## Li2In2GeS6 (Cc)
PBE+D3 results
calculated minimum direct band gap: 1.93 eV
experiment: band gap 3.45 eV

## GdRh (Pm-3m)
PBE+D3 results
average volume per atom: 19.9 Å³/atom
experiment: volume 20.27 Å³/atom (diffraction)